Task: estimate the LDA+SOC result for Na2S (Fm-3m) (at 4 GPa).
Answer: calculated smallest direct gap 2.808 eV

Q: What does PBE give for In3Ag3Mg2 (P-6m2, No. 187) (+2.4% biaxial strain in the (0001) plane, other dimensions held)?
A: The density of states within about 0.2 eV of the Fermi level is 0.308 states/eV per atom, the energy relative to the unstrained cell is 7.065 meV/atom and the mean in-plane stress, positive in tension is 2.371 GPa.

Task: estimate the PET-MAD-S 1.6+D3(BJ) (machine-learned potential) result for Bi3SbS6 (R3m, No. 160).
Answer: elastic constant C44 20.36 GPa and Poisson's ratio (Hill average) 0.265

Q: What does PBEsol give for Al8As7Sb (Pm, No. 6)?
A: The hole mass (harmonic mean over directions) is 0.286 m_e, the shear modulus (Hill average) is 36.38 GPa, the Young's modulus (Hill average) is 92.88 GPa, the Poisson's ratio (Hill average) is 0.276 and the Vickers hardness (empirical estimate) is 5.494 GPa.

Task: estimate the PBEsol result for WC-type NbN (P-6m2) (-1% biaxial strain in the (0001) plane).
Answer: lattice constant a 2.904 Å, lattice constant c 2.866 Å, density 8.479 g/cm³, mean distance to the nearest neighbour 2.206 Å, shortest distance from N to its first shell of neighbours 2.206 Å and longest distance from N to its first shell of neighbours 2.206 Å
Experimentally, unstrained NbN (WC type, P-6m2) has a = 2.95, c = 2.772 Å (N-deficient, NbN0.80-NbN0.90). Experimentally, unstrained NbN (phase not stated) has a density of 8470 kg/m³.

Task: estimate the PET-OMat-S (machine-learned potential) result for SnPbSeTe (R3m, No. 160) (-3.6% biaxial strain in the (0001) plane).
Answer: energy relative to the unstrained cell 13.35 meV/atom and mean in-plane stress, positive in tension -1.811 GPa

Task: estimate the r2SCAN result for cubic perovskite AlYO3 (Pm-3m, No. 221).
Answer: volume 10.0 Å³ per atom
Measurements on AlYO3 (P63/mmc) find a volume of 12.34 Å³/atom (diffraction).

Q: What does PBEsol give for brookite TiO2 (Pbca, No. 61)?
A: The lattice constant a is 5.125 Å, the lattice constant b is 9.175 Å, the lattice constant c is 5.444 Å, the density is 4.144 g/cm³, the mean distance to the nearest neighbour is 1.879 Å and the shortest distance from Ti to another atom is 1.861 Å.
When it is measured, a = 9.19 Å (oP24, on the paper's own axes) and the density is 4.1 g/cm³ (brookite, specific gravity).

Task: estimate the PET-OMat-S+D3(BJ) (machine-learned potential) result for GaSe (P-6m2, No. 187).
Answer: lowest optical phonon at the zone centre (negative if imaginary) 19.30 cm⁻¹

Task: estimate the r2SCAN result for NiCoSi2 (Pmn2_1, No. 31) (+1.5% biaxial strain in the (100) plane).
Answer: calculated band gap 0.00 eV

Q: What does PBE+U give for Ni2As2VO8 (P2_1/c, No. 14)?
A: The largest spin moment on one atom is 2.690 μB.

Task: estimate the PBEsol result for AlIn3O6 (R3, No. 146).
Answer: electron effective mass 0.18 electron masses